First-principles data

HgMn2Te3 (Imm2) by PET-OMat-S (machine-learned potential) (remark: not the ground state) → lowest zone-center optical phonon frequency (negative if imaginary) 28.75 cm⁻¹
ordered Cd0.625Hg0.125Zn0.25Se (P3m1) by Stillinger-Weber (force field) → lowest zone-center optical phonon frequency (negative if imaginary) 22.39 cm⁻¹
tetragonal perovskite TiBaO3, ε_biax = -1.2% in the (001) plane by PBE → lowest zone-center optical phonon frequency (negative if imaginary) 70.39 cm⁻¹, mean clamped-ion dielectric constant 5.672, directionally averaged long-wavelength refractive index 2.382, optical birefringence (extraordinary minus ordinary) -0.235; vs lab value: unstrained TiBaO3 (P4mm): electronic permittivity 5.8 (square of refractive index), refractive index 2.4 (average index), size of the birefringence 0.07 (single crystal)
Bi2O2Se (I4/mmm), +1.5% uniaxial strain along [001] by MACE-MPA-0+D3(BJ) (machine-learned potential) → lowest zone-center optical phonon frequency (negative if imaginary) 54.14 cm⁻¹
Zn2MgO3 (P3m1) by PBEsol → lowest zone-center optical phonon frequency (negative if imaginary) 55.79 cm⁻¹
InGa3Se3S (P3m1) by PBE+D3(BJ) → lowest zone-center optical phonon frequency (negative if imaginary) 21.89 cm⁻¹
InAlSb2 (P3m1), -1% uniaxial strain along [11-20] by PBEsol → lowest zone-center optical phonon frequency (negative if imaginary) 34.85 cm⁻¹
AlCaAgAs2 (Pmmm) by PET-OMat-S (machine-learned potential) → lowest zone-center optical phonon frequency (negative if imaginary) -121.4 cm⁻¹
ordered Sc0.5In0.5N (R-3m), -4.5% uniaxial deformation along [0001] by r2SCAN → lowest zone-center optical phonon frequency (negative if imaginary) 156.5 cm⁻¹
anti-CdI2-type Ta2C, ε_biax = -1% in the (0001) plane by LDA → lowest zone-center optical phonon frequency (negative if imaginary) 133.6 cm⁻¹
HfNF (F-43m) by PET-MAD-S 1.6+D3(BJ) (machine-learned potential) → lowest zone-center optical phonon frequency (negative if imaginary) 230.8 cm⁻¹
B20 CoGe (P213), at 5 GPa by LDA → lowest zone-center optical phonon frequency (negative if imaginary) 148.3 cm⁻¹
tetragonal PbTiO3 (P4mm), +3% uniaxial strain along [100], other dimensions held by PBE → lowest zone-center optical phonon frequency (negative if imaginary) 90.05 cm⁻¹
Ruddlesden-Popper SnSr2O4 (I4/mmm) by rigid-ion Morse (force field) → lowest zone-center optical phonon frequency (negative if imaginary) 88.53 cm⁻¹
ordered Ta0.5Nb0.5Sb (Imm2) by PBEsol → lowest zone-center optical phonon frequency (negative if imaginary) 105.2 cm⁻¹
hcp Ag (P6_3/mmc), ε_biax = +1.5% in the (0001) plane by PBE → lowest zone-center optical phonon frequency (negative if imaginary) 68.37 cm⁻¹
LiPdGa2 (Fm-3m), at 15 GPa by LDA → lowest zone-center optical phonon frequency (negative if imaginary) 195.7 cm⁻¹
B2PN, freestanding sheet, under an in-plane biaxial strain of +1.5% by AM05 → lowest zone-center optical phonon frequency (negative if imaginary) 124.4 cm⁻¹
IrPtSi (F-43m) by PBEsol → lowest zone-center optical phonon frequency (negative if imaginary) 187.6 cm⁻¹
PbSbCl (P3m1) by PBEsol → lowest zone-center optical phonon frequency (negative if imaginary) 23.77 cm⁻¹
MoNbN2 (P-3m1) by PBE → lowest zone-center optical phonon frequency (negative if imaginary) 188.0 cm⁻¹
NbHf2ZrSi4 (Pmmm) by MACE-MPA-0 (machine-learned potential) → lowest zone-center optical phonon frequency (negative if imaginary) -95.53 cm⁻¹
Cd2AsBr (R3m) by PBE+D3(BJ) → lowest zone-center optical phonon frequency (negative if imaginary) 29.27 cm⁻¹
zinc-blende AlSb, -2.4% uniaxial deformation along [110] by PBEsol → lowest zone-center optical phonon frequency (negative if imaginary) 312.2 cm⁻¹, mean clamped-ion dielectric constant 11.79; vs lab value: unstrained AlSb (F-43m): electronic permittivity 10.2 (optical dielectric constant)
FeBiO2S (P4mm) by MACE-MPA-0 (machine-learned potential) (remark: not the ground state) → lowest zone-center optical phonon frequency (negative if imaginary) 106.5 cm⁻¹
Pd2GdP2 (I4/mmm) by PET-OMat-S (machine-learned potential) → lowest zone-center optical phonon frequency (negative if imaginary) 61.90 cm⁻¹
HfSSe (P2/m), -1.5% biaxial strain in the (100) plane by MACE-MPA-0+D3(BJ) (machine-learned potential) → lowest zone-center optical phonon frequency (negative if imaginary) 53.70 cm⁻¹
ZrCaTe3 (P6_3/mmc) by PET-OMat-S (machine-learned potential) → lowest zone-center optical phonon frequency (negative if imaginary) -133.7 cm⁻¹
Hg3As2 (Pn-3m) by PET-MAD-S 1.6 (machine-learned potential) → lowest zone-center optical phonon frequency (negative if imaginary) -49.21 cm⁻¹
parascandolaite (MgKF3) by PBEsol → lowest zone-center optical phonon frequency (negative if imaginary) 142.4 cm⁻¹, mean clamped-ion dielectric constant 2.119, directionally averaged long-wavelength refractive index 1.456, optical birefringence (extraordinary minus ordinary) 0.000; vs lab value: electronic permittivity 1.85 (single crystal, infrared reflectivity at room temperature), refractive index 1.404 (powder, at 589 nm, grain immersion)
WNb6C2N5 (P3m1) by MACE-MPA-0 (machine-learned potential) → lowest zone-center optical phonon frequency (negative if imaginary) 48.28 cm⁻¹
ordered Sc0.25In0.75N (Pm-3m), +1.2% uniaxial deformation along [111] by PET-MAD-S 1.6 (machine-learned potential) → lowest zone-center optical phonon frequency (negative if imaginary) 127.4 cm⁻¹